Simulation summary

With HSE06@PBE, we obtain for InGaO3 (space group R3c) a theoretical min. direct gap of 3.041 eV. Experimentally, InGaO3 (β-Ga2O3 type, C2/m) has a band gap of 3.3 eV (approximate).
With HSE06, we obtain for Y$_{3}$ScO$_{6}$ (space group Cmc2$_{1}$, no. 36) a theoretical min. direct gap of 5.391 eV.
Calculations on TiSiO4 (space group P21/c) with LAK yield a theoretical min. direct gap of 2.055 eV.
With GW (G0W0 from PBE), we obtain for ordered Hf$_{0.5}$Ti$_{0.5}$SSe (space group C2, no. 5) a theoretical min. direct gap of 3.019 eV.
Calculations on InGa$_{4}$AlN$_{6}$ (space group Cm, no. 8) (+2% [100] uniaxial strain, lateral dimensions fixed) with HSE06@PBE yield a theoretical min. direct gap of 2.737 eV.
With PBEsol, we obtain for AuInCr4S8 (space group F-43m) (spins alternating (001) planes) a theoretical min. direct gap of 0.593 eV.
With HSE06@PBE, we obtain for Li$_{2}$SnMoO$_{6}$ (space group R3, no. 146) a theoretical min. direct gap of 4.025 eV.
Calculations on Ge3TiO8 (space group C2/m) (on the lattice of Ge3SiO8) with PBEsol yield a theoretical min. direct gap of 2.108 eV.
With WC, we obtain for chalcopyrite LiInSe$_{2}$ a theoretical min. direct gap of 1.606 eV. In experiments on LiInSe2 (orthorhombic, Pna21), the band gap is 2.86 eV (direct).
With HSE06, we obtain for ordered Hf$_{0.5}$Zr$_{0.25}$Ti$_{0.25}$O$_{2}$ (space group Cm, no. 8) (at 8 GPa) a theoretical min. direct gap of 4.764 eV.
With PBEsol, we obtain for CsAlMo2O8 (space group P-3m1) (at 1.5 GPa) a theoretical min. direct gap of 3.959 eV.
With PBEsol0, we obtain for Pb2SnO4 (space group P42/mbc) (+2.4% biaxial strain in the (100) plane, other dimensions held) a theoretical min. direct gap of 3.766 eV.
Calculations on Ga$_{5}$AlN$_{6}$ (space group Cm, no. 8) (uniaxial [010] strain of -1.2%) with LDA yield a theoretical min. direct gap of 2.153 eV.
With HSE06, we obtain for YPdBi (space group F$\bar{4}$3m, no. 216) (lattice parameters set to YNiBi values) a theoretical min. direct gap of 1.407 eV. When unstrained YPdBi (F-43m) is measured, the band gap is 0.1 eV (4.6 K, scanning tunnelling spectroscopy).
With mBJ, we obtain for MgZnO2 (space group P3m1) a theoretical min. direct gap of 3.514 eV. When MgZnO2 (alloy, P63mc) is measured, the band gap is 4.5 eV (film).
With WC, we obtain for a free-standing 2D crystal of GaTe a theoretical min. direct gap of 1.951 eV.
Calculations on Na$_{2}$Cu$_{2}$TeO$_{6}$ (space group C2/m, no. 12) (uniaxial [001] strain of +0.5%) with PBEsol yield a theoretical min. direct gap of 0.924 eV.
Calculations on LiCuBr$_{2}$ (space group P$\bar{4}$m2, no. 115) (biaxially strained by -1.5% in the (001) plane) with LDA yield a theoretical min. direct gap of 1.694 eV.
Calculations on AgNaCl$_{2}$ (space group R$\bar{3}$m, no. 166) with GW (G0W0 from PBE) yield a theoretical min. direct gap of 4.565 eV.
Calculations on LiNbO3-type ZnGeO$_{3}$ (space group R3c, no. 161) with LDA (VWN) yield a theoretical min. direct gap of 1.740 eV.
With PBEsol, we obtain for ordered Mg$_{0.4}$Cd$_{0.4}$Hg$_{0.2}$Se (space group R3m, no. 160) a theoretical min. direct gap of 0.396 eV.
With PBEsol, we obtain for NaAuC2N2 (space group R-3) a theoretical min. direct gap of 1.222 eV.
Calculations on beta-Ge3N4 (space group P63/m) with revTPSS yield a theoretical min. direct gap of 1.817 eV.
Calculations on ScAlO$_{3}$ (space group Cm, no. 8) with PBE yield a theoretical min. direct gap of 4.280 eV.